We ran r²SCAN+rVV10 on cobalt oxyfluoride (CoOF) (Pca2₁) and found that its volume per atom is 10 Å3/atom.
When CsCo2O4 (I4/mmm) is calculated with r²SCAN+U, the volume per atom is 16 Å3/atom.
We ran diffusion Monte Carlo on cohesion (with LDA's fixed nodes) on Li₂ZrBr₄Cl₂ (C2/m) and found that its DMC cohesive energy is 3.78 eV/atom.
When K2AgBi (Cmcm) is calculated with r2SCAN, the magnetic moment is 0.0 μB per atom.
We ran HSE06 on Bi₂CdSe₄ (C2/m) and found that its calculated smallest direct gap is 1.66 eV.
We ran r2SCAN on TlCrMo₂O₈ (P-3) and found that its largest atomic magnetic moment is 2.33 Bohr magnetons, its magnetization is 0.00 T and its magnetic energy difference ΔE = E_other − EFM (lowest-energy other order) is -1 meV per magnetic atom.
We ran PBE on Ti₂Nb₇V (P4mm) and found that its volume per atom is 17 Å3/atom.
When Mo3Ir (Pm-3n) is calculated with r2SCAN, the shear modulus G is 118 GPa and the Young's modulus E is 313 GPa.
When SrCa₃Mg₂P₄ (P2₁) is calculated with HSE06, the calculated energy band gap is 2.2 eV.
We ran r2SCAN on Sc₅FeSb₃ (P6₃/mcm) and found that its largest atomic magnetic moment is 2.44 Bohr magnetons, its magnetization is 0.01 T, its Fermi-level spin polarization magnitude is 18 % and its magnetic energy difference ΔE = E_other − EFM (lowest-energy other order) is 142.9 meV per magnetic atom.
When Sr₂Lu₂S₅ (Amm2) is calculated with r²SCAN+rVV10, the weight loss as sulfur in the first decomposition step is 2.8 %.
When Y₂Co₁₂Ni₅ (R3m) is calculated with PBEsol, the crystal density is 8.51 g/cc and the N(EF) is 1.06 per eV per atom.
We ran PBE on Cr3C2 (Pnma) and found that its compression modulus is 322 GPa. In the lab, Cr3C2 (Pnma) shows a bulk modulus of 319 GPa (polycrystal, ultrasonic interferometry).
When CaMnFeGe₂ (Cmme) is calculated with r2SCAN, the crystal density is 5.38 g/cc, the energy of cohesion is 3.94 eV/atom and the N(EF) is 0.163 per eV per atom.
We ran r2SCAN on Ti₃Pt₄As₄ (P-43m) and found that its volume per atom is 19 Å3/atom.
We ran r2SCAN on Ti₂GeH (I4/mcm) and found that its formation energy from the elements is -0.7 eV/atom.